DFT results

At the MS-PBEl level, SnO2 [P42/nmc] shows a volume of 11.7 Å³/atom. When SnO2 (P42/mnm) is measured, the volume is 11.91 Å³/atom (diffraction). According to DFT (PBEsol), BaSb2O6 [P4/mmm] has a volume of 14.1 Å³/atom. Experimentally, BaSb2O6 (P-31m) has a volume of 15.59 Å³/atom (294 K, diffraction). At the MACE-MPA-0 (machine-learned potential) level, orthorhombic ordered Cs₀.₅Rb₀.₅LiZnO₂ [C222, orthorhombic] ([001] axis strained uniaxially by -2%) shows a volume of 15.2 Å³/atom. According to CAM-B3LYP, orthorhombic BeHg₂Se₂Te [Imm2, orthorhombic] has a volume of 26.7 Å³/atom. At the HISS level, cubic TiIr [Pm3̄m, cubic] shows a volume of 14.7 Å³/atom. Experimentally, TiIr (P4/mmm) has a volume of 14.74 Å³/atom (diffraction). According to hybrid DFT (HSE06), monoclinic CoRu₃ [C2/m, monoclinic] has a volume of 12.5 Å³/atom. According to DFT (r2SCAN), trigonal RbPbIrH₆ [P3m1, trigonal] has a volume of 14.4 Å³/atom. According to MACE-MPA-0 (machine-learned potential), SrZrSeO6 [P312] has a volume of 14.6 Å³/atom.